Computed values

According to WC, the (100) surface of K2CdGeSe4 (I-42m) (11.9 Å film) has an ionization potential of 5.56 eV.
According to MGGAC, Co₂IrCu₂Al₃ (#25) has a density of states within about 0.4 eV of the Fermi level of 0.410 states/eV per atom, a spin polarisation near the Fermi level of -8.57 % and a largest spin moment on one atom of 1.457 μB.
At the PET-OMat-S (machine-learned potential) level, BaMgCu (P4/nmm) shows a formation energy of -0.04 eV/atom.
At the PBEsol level, Cu₄Si(110) (#87) (4.0 Å thin film) shows a density of states within about 0.2 eV of the Fermi level of 0.499 states/eV per atom.
When YN (Fm-3m) is measured, the volume is 14.65 Å³/atom (diffraction). At the PET-OMat-S (machine-learned potential) level, rock-salt yttrium nitride (#225) shows a volume of 14.7 Å³/atom.
At the HSE06+D3(BJ) level, AuGaBrI₃ (#1) shows a theoretical band gap of 2.98 eV.
At the PBEsol level, Au(Ge)⁰ in SrAu₃Ge (#12) (30-atom supercell, elemental reference states) shows a formation energy of 0.61 eV.
At the r²SCAN level, the (100) surface of Hf3NbCN2 (I4mm) (4.5 Å film) (remark: doubtful) shows a density of states within about 0.2 eV of the Fermi level of 0.465 states/eV per atom.
At the r2SCAN+rVV10 level, La₂BiO₂ (#139) shows a density of states within about 0.4 eV of the Fermi level of 0.154 states/eV per atom.
At the GW (G0W0@r2SCAN) level, Re(Ge) in Ge₂N₂O (#36) (25% Re-doped) shows a theoretical gap between filled and empty levels of 1.312 eV.
According to PBEsol, SrCaAg₂As₂(112̄0) (#164) (11.1 Å thin film) has a surface energy of 0.84 J/m2.
According to r2SCAN+rVV10, CoSn2 (I4/mcm) has a formation energy of 0.05 eV/atom.
According to TM, MoAl (Fd-3m) (remark: doubtful) has a mean Fermi velocity of 4.427 10⁵ m/s.
At the r2SCAN+D3(BJ)-ATM level, S(Te) in Cu₂ZnAlTe₄ (#121) (substituted fraction x = 1/16) shows a density of states within about 0.4 eV of the Fermi level of 0.434 states/eV per atom.
According to r2SCAN+rVV10, Si substituting for Sn in antiperovskite Sr3SnO (Pm-3m) (1 in 7) has a theoretical gap between filled and empty levels of 0.000 eV.
At the HISS level, the (010) surface of ZnP2 (Pna21) (10.2 Å film) (remark: doubtful: it includes the strain energy of another functional's geometry) shows a surface energy of 1.40 J/m2.
At the PBEsol level, Ga₂Al₃N₄P (#119) shows a density of states within about 0.4 eV of the Fermi level of 0.034 states/eV per atom.
At the r2SCAN+SOC level, CsKCd₂Sb₂ (#164) shows a formation energy of -0.52 eV/atom.
According to PBEsol, Ti₂InAl(110) (#123) (4.1 Å thin film) has a surface energy of 1.66 J/m2.
At the OFR2 level, RhZnSn (#216) (remark: doubtful: it includes the strain energy of another functional's geometry) shows a formation energy of -0.30 eV/atom.
According to r²SCAN, Ge(P) in Ag₃PSe₄ (#31) (substituted fraction x = 1/4) has a substitution energy of -0.22 eV.
At the MGGAC level, Fe(Mo) in MoCo₂Ni (#119) (substituted fraction x = 1/9) shows a density of states within about 0.4 eV of the Fermi level of 0.625 states/eV per atom, a spin polarisation near the Fermi level of 5.01 %, a net spin moment of the cell of 26.82 μB and a largest spin moment on one atom of 3.129 μB.
At the HSE06 level, a (100) film of Ta₄Co₅ (~12 Å thick ({110} of the parent cubic lattice)) shows a work function of 3.75 eV.
At the optB88-vdW level, Lu substituting for La in LaYIrZn (F-43m) (1 in 8) (remark: doubtful: it includes the strain energy of another functional's geometry) shows a substitution energy of -0.58 eV.
According to r²SCAN, Ir₇Rh (#225) has a density of states within about 0.4 eV of the Fermi level of 0.951 states/eV per atom.
At the HSE03 level, Ti₂VFe(110) (#123) (4.1 Å thin film) shows a theoretical band gap of 0.00 eV.
At the r²SCAN level, the (010) surface of Pd3As2 (Ibam) (20.5 Å film) shows a density of states within about 0.2 eV of the Fermi level of 0.349 states/eV per atom.
According to PET-OMat-S (machine-learned potential), NiAgZn₄(100) (#12) (17.2 Å thin film) has a surface energy of 0.80 J/m2.
At the TM level, Cd substituting for Cu in Y2CuTe (P21/m) (1 in 8) shows a density of states within about 0.4 eV of the Fermi level of 0.734 states/eV per atom.
At the rSCAN level, Teᵢ⁰ in Pb₂SnSeTe₂ (#156) (24-atom supercell, elemental reference states) (remark: doubtful: it includes the strain energy of another functional's geometry) shows a formation energy of 2.59 eV.
When undoped SiO2 (P42/mnm) is measured, the optical gap is 8.75 eV (single crystal, 290 K, optical absorption threshold). At the DD-r2SCANH level, Li substituting for Si in stishovite (SiO2) (P42/mnm) (1 in 8) shows a theoretical widest gap near the Fermi level of 6.369 eV, a theoretical gap between filled and empty levels of 0.000 eV, a net spin moment of the cell of 3 μB and a largest spin moment on one atom of 0.365 μB.
At the HSE06 level, a (110) film of KNa₂P (around 8 Å in thickness, indices relative to the ordered structure's axes, outermost Na exchanged for Li) shows a theoretical band gap of 0.80 eV.